First-principles data

cubic WMo3(110) surface in Fm-3m, no. 225, d_slab = 4.4 Å
functional: r2SCAN+SOC
work function Φ: 4.4 eV

Hg6Zn3TeS5Se3 in Cm, far pair
functional: HSE06
a: 13.85 angstrom
cell parameter along the b axis: 12.51 angstrom
c lattice constant: 11.89 angstrom
minimum distance between the two tellurium atoms: 6.799 angstrom

tetragonal SrRuSi3 in I4mm, no. 107, neutral missing silicon atom (4-fold site), 25-atom supercell, referenced to the pure elements
functional: r2SCAN
formation energy E_f: 2.0 eV

tetragonal La3Fe2N3P2(100) surface in I4/mmm, no. 139, d_slab = 7.5 Å
functional: HSE06
calculated VBM–CBM gap: 0.0 eV

Ga3NAsSb in Cm, (010) surface, 3.8 Å film
functional: HSE06
E_vac − E_VBM: 5.8 eV

tetragonal Co5Pd(110) surface in P4/mmm, no. 123, d_slab = 3.6 Å
functional: AM05
remark: doubtful
spin polarization near EF: -76.33 %

calcium digermanide, (11-20) thin film, approx. thickness 10 Å, Mg instead of the outermost Ca
functional: PBEsol
average nearest-neighbor distance ⟨dNN⟩: 2.615 angstrom
height difference Δz between the highest and lowest atoms: 7.797 angstrom
substituent–host NN distance in the slab: 2.747 angstrom

rhombohedral In2BiTe in R-3m, no. 166, neutral bismuth interstitial, 28 atoms per supercell
functional: r2SCAN
max. displacement of host atoms: 2.856 angstrom

Zr3Ti2Ag in P4/mmm
functional: HSE06
remark: doubtful: it includes the strain energy of another functional's geometry
formation energy from the elements: 0.0 eV per atom

monoclinic Ba2SrIrO6 in C2/m, no. 12
functional: HSE06
V/N: 16 Å³/atom
measured: Ba2SrIrO6 (R-3m): volume 15.63 Å³/atom (298 K, diffraction)

orthorhombic Sr7Pd2Ag2 in Imm2, no. 44, neutral missing silver atom (8-fold site), 33-atom supercell, referenced to the pure elements
functional: PBEsol
formation energy E_f: 0.6 eV

tetragonal indium bismuthide in P4/nmm, no. 129, phosphorus incorporated on the bismuth sublattice, 1 of 16 replaced
functional: TM
DOS within ~0.4 eV of EF: 0.340 states/eV per atom

rhombohedral K2PbCr2O8 in R-3m, no. 166, neutral missing oxygen atom (site 2 of 2), 26 atoms per supercell
functional: DD-r2SCANH
calculated ε(lowest unoccupied) − ε(highest occupied): 2.418 eV
net magnetic moment of the simulation cell (spin only): 2 μ_B
maximum atom-resolved spin moment: 1.579 μ_B

monoclinic YTiSi2O7 in C2, no. 5
functional: MACE-MPA-0 (machine-learned potential)
formation energy from the elements: -3.2 eV per atom

orthorhombic Fe6PdNi5 in Cmmm, no. 65
functional: r2SCAN
polycrystalline longitudinal sound velocity: 5.850 km/s
transverse elastic wave velocity in the polycrystal: 3.025 km/s
θD^el: 445.5 K

Ta2GaC MAX phase in P63/mmc, P substituting for C, 1 in 8
functional: PET-OMAD-S (machine-learned potential)
energy of substitution: 1.8 eV

cubic YGaF6(001) surface in Fm-3m, no. 225, d_slab = 12.2 Å
functional: HSE06
calculated lowest direct bandgap: 7.313 eV

monoclinic Cd4HgSeTe4(010) surface in Cm, no. 8, d_slab = 6.8 Å
functional: r2SCAN
E_vac − E_VBM: 5.5 eV

IrCu2Al3 in P4/mmm, neutral Ir-on-Cu antisite, 24-atom cell
functional: PBEsol
DOS within ~0.4 eV of EF: 0.297 states/eV per atom

monoclinic tungsten monoboride in C2/c, no. 15
functional: N12
DOS within ~0.4 eV of EF: 0.388 states/eV per atom

monoclinic PZO in P21/c, no. 14
functional: HISS
calculated maximum gap around the Fermi energy: 4.401 eV
calculated ε(lowest unoccupied) − ε(highest occupied): 4.401 eV

tetragonal PdIn2 in I4/mcm, no. 140, neutral indium on the palladium site, 24 atoms per supercell
functional: WC
DOS within ~0.4 eV of EF: 0.412 states/eV per atom

MnBiO4, (110) thin film, thickness: approx. 8 Å, indexing: ordered cell
functional: LDA
calculated VBM–CBM gap: 0.0 eV

monoclinic Tl5Cl3Br2(010) surface in C2/m, no. 12, d_slab = 4.4 Å
functional: PBEsol
surface energy: 0.1 J/m^2